DFT results

cubic perovskite caesium calcium chloride, using the r2SCAN-rVV10 relaxed structure | r2SCAN0 | calculated E_gap 7.99 eV
H-phase Ti2AlN | r2SCAN | cell volume per atom 13.1 Å³/atom
Pd (Fm-3m) | optB86b-vdW | unit-cell edge length a 3.909 Å [measured: a = 3.89 Å (fcc)]
Na2In2GeSe6 (Cc), on the r2SCAN+rVV10 structure | an optimally tuned hybrid with spin-orbit coupling | calculated minimum vertical gap between the valence and conduction bands 3.02 eV [measured: band gap 2.47 eV (powder, UV-vis-NIR diffuse reflectance)]
paramelaconite (Cu4O3) | vdW-DF2 | enthalpy of formation -0.79 eV/atom
ZrPd (Cmcm) | optB88-vdW | unit-cell edge length a 3.391 Å | b lattice parameter 10.390 Å | c-axis length 4.350 Å
Heusler Rh2MnGe (Fm-3m) | r2SCAN+D3 | unit-cell edge length a 6.009 Å [measured: a = 5.993 Å (L21, 298 K)]
La2ZrS5 (Pnma) | MS2 | enthalpy of formation -2.17 eV/atom